Calculated properties

With DFT-LDA, we obtain for Rb4HClBr2 in P2/m a volume of 33.2 Å³ per atom.
Calculations on Ga2TeSe in R3m with SevenNet-l3i5+D3(BJ) (machine-learned potential) yield a volume of 27.7 Å³ per atom.
Calculations on cubic Co₂CuAl in Fm-3m, cubic with r²SCAN yield a volume of 11.3 Å³ per atom.
Calculations on rhombohedral Bi₃AsSe₃Te₃ in R3m, rhombohedral with PET-MAD-S 1.6+D3(BJ) (machine-learned potential) yield a volume of 30.0 Å³ per atom.
Calculations on monoclinic TiSi₃C₄ in Cm, monoclinic with MACE-MPA-0 (machine-learned potential) yield a volume of 11.3 Å³ per atom.
Calculations on rhombohedral LaAuO₃ in R-3c, rhombohedral with MACE-MPA-0 (machine-learned potential) yield a volume of 14.1 Å³ per atom. Experiment gives LaAuO3 (Pbcm) a volume of 15.02 Å³/atom (diffraction).
With HSE, we obtain for monoclinic Au₂ZnSiS₂Se₂ in C2, monoclinic a volume of 22.6 Å³ per atom.
Calculations on trigonal WSnS₂Se₂ in P-3m1, trigonal with vdW-DF3-opt1 yield a volume of 21.4 Å³ per atom.